Simulation summary

Experimentally, In4Te3 (Pnnm) has a volume of 31.62 Å³/atom (diffraction).
Q: What does HSEsol give for tetraindium tritelluride (In₄Te₃) (Pnnm)?
A: The cell volume per atom is 31.3 A^3/atom.

Task: estimate the HSE06 result for aluminum fluoride oxide (AlOF) (Pnma).
Answer: cell volume per atom 10.4 A^3/atom

Task: estimate the r²SCAN result for CuCd6 (Cmcm).
Answer: cell volume per atom 20.0 A^3/atom

Task: estimate the r²SCAN result for sodium strontium orthoborate (NaSrBO₃) (P2₁/c).
Answer: cell volume per atom 12.1 A^3/atom